According to r2SCAN, Au$_2$PbPSb (Amm2) (uniaxial strain ε = +1.2% along [010]) has an electronic DOS in a window of about ±0.2 eV centered on the Fermi energy of 0.350 states/eV per atom.
At the PBE level, MgZnO2 (R-3m) (+2% biaxial strain in the (0001) plane) shows a strain component in the direction normal to (0001) of -1.141 %.
At the rVV10 level, GeSc$_2$Se$_2$Te$_2$ (R3m) (ε$_{biax}$ = +2% in the (0001) plane) shows a calculated band-gap energy of 0.00 eV.
At the r2SCAN level, ordered Hf$_{0.75}$Zr$_{0.25}$O$_2$ (P$\bar{4}$m2) (remark: doubtful) shows a direction-averaged hole mass m$_h$ (harmonic mean) of 1.237 m₀.
According to r²SCAN+rVV10, GeSiCSn (P3m1) (remark: doubtful: it includes the strain energy of another functional's geometry) has an E$_f$ of 0.35 eV atom⁻¹.
According to HSE06@PBE, Ga3AlAs4 (P3m1) has a calculated direct band gap of 1.460 eV. In experiments on Ga0.75Al0.25As (alloy, F-43m), the band gap is 1.81 eV (film, 300 K, direct, reflectivity).
At the PBEsol level, PtSTe (Cm) shows a unit cell dimension a of 10.41 Å, a b lattice parameter of 7.583 Å, a lattice constant c of 8.343 Å, a ρ of 9.091 g/cm3, an average nearest-neighbor distance of 2.488 Å and a β angle of the conventional unit cell of 128.1 degrees.
At the r2SCAN level, TlCu2Br3 (Cmcm) (remark: doubtful) shows a b lattice parameter of 12.77 Å.
At the PBEsol level, In2AlP2As (Cm) shows a longitudinal sound velocity v$_l$ (polycrystalline) of 5.069 km s⁻¹, an aggregate shear-wave velocity V$_S$ of 2.773 km s⁻¹ and a Debye temperature (elastic) of 317.3 K.
According to PBEsol, Sn$_3$Se$_2$Te (I4/mmm) has an E$_f$ of -0.37 eV atom⁻¹.
At the PBE level, Nb5VN3 (Cm) (-0.75% biaxial strain in the (001) plane) shows a volume of 13.0 A^3/atom.
According to PET-MAD-S 1.6 (machine-learned potential), HfMoN2 (P-6m2) (+2% biaxial strain in the (0001) plane) has a lowest optical phonon frequency at Γ (imaginary shown as negative) of 110.8 cm⁻¹.
According to PET-OMat-S (machine-learned potential), Pb$_2$SbNbTe$_6$ (P$\bar{3}$m1) has a lowest optical phonon frequency at Γ (imaginary shown as negative) of -106.0 cm⁻¹.
At the HSE06@PBE level, Cs2PbO3 (Cmcm) (+2% biaxial strain in the (001) plane) shows a calculated direct band gap of 2.844 eV.
According to LDA (VWN), the tungsten rhenium sulfide WReS$_4$ (P$\bar{6}$m2) has a magnetic moment per atom of 0.05 μB/atom.
At the PBE level, YTi2Sn2Sb (P4mm) (at 2 GPa) shows an electronic DOS in a window of about ±0.2 eV centered on the Fermi energy of 0.918 states/eV per atom.
At the r²SCAN+rVV10 level, the strontium tin oxide SrSnO$_2$ (Cmc2$_1$) shows an electron effective mass of 0.36 m₀.
According to PBE, the hafnium tin oxide HfSnO$_4$ (P$\bar{4}$m2) has a lowest optical phonon frequency at Γ (imaginary shown as negative) of 40.96 cm⁻¹.
At the r²SCANh level, beta-Li$_3$VO$_4$ (uniaxial strain ε = -1.6% along [010]) shows a calculated direct band gap of 5.292 eV. Experiment gives unstrained Li3VO4 (Pmn21) an optical gap of 3.87 eV (single crystal, UV-visible transmission edge).
According to PBEsol, the bismuth gallium aluminum nitride Bi$_2$Ga$_2$AlN$_5$ (I$\bar{4}$m2) (with the lattice vectors of In$_2$Ga$_2$AlN$_5$) has an average nearest-neighbor distance of 1.956 Å and a mean distance d$_{avg}$ of the 4 nearest atoms from the Bi site of 2.264 Å.
According to PBE+D3(BJ), Ga$_2$SSe$_2$ (P3m1) (at 3 GPa) has a volume of 19.5 A^3/atom.
According to PBEsol, the copper manganese antimonide CuMnSb (I$\bar{4}$m2) (under uniaxial strain of -4.5% in the [100] direction, other dimensions fixed) has a magnetic moment per atom of 0.00 μB/atom.
At the PBE0@PBE level, stishovite (SiO$_2$) shows a calculated band-gap energy of 8.26 eV. When SiO2 (P42/mnm) is measured, the optical gap is 8.75 eV (single crystal, 290 K, optical absorption threshold).
According to PBE, the barium aluminum zirconium oxide BaAl$_2$ZrO$_6$ (R32) has an electron effective mass of 0.88 m₀.
According to RPBE, Sn3C2Ge (I-4m2) (+1.5% uniaxial strain along [110]) has a volume of 21.5 A^3/atom.
At the PBEsol level, NiAs-type MnTe (under uniaxial strain of +1% in the [1$\bar{1}$00] direction, other dimensions fixed) shows an average electron speed at the Fermi level of 2.875 10⁵ m/s and a highest spin moment of any atom of 3.949 μB. When unstrained MnTe (NiAs type, P63/mmc) is measured, the ordered moment is 5 μB (for Mn).
At the RPBE level, the indium gallium phosphide In$_2$GaP$_3$ (P3m1) shows a volume of 25.6 A^3/atom.
At the vdW-DF-C09 level, ordered Mg$_2$Sn$_{0.5}$Si$_{0.5}$O$_4$ (F$\bar{4}$3m) shows a calculated band-gap energy of 3.16 eV.
According to PBE+D3(BJ), the aluminum oxide Al$_2$O$_3$ (R$\bar{3}$) (remark: without LO-TO splitting) has a top zone-centre optical mode of 730 cm⁻¹. Experiment gives Al2O3 (corundum, R-3c) a highest zone-centre phonon of 751 cm⁻¹ (ceramic, Raman backscattering).
At the LDA level, the potassium tin chloride KSn$_2$Cl$_5$ (I4/mcm) (at 2 GPa) shows a direction-averaged hole mass m$_h$ (harmonic mean) of 1.009 m₀.
According to PBEsol, Sc2In3GaN6 (Cm) (+1.2% biaxial strain in the (001) plane) has an electron effective mass of 0.18 m₀.
According to LDA, ordered Cd$_{0.75}$Zn$_{0.25}$Te (Cm) (ε$_{biax}$ = -1.5% in the (001) plane) has a calculated direct band gap of 0.776 eV.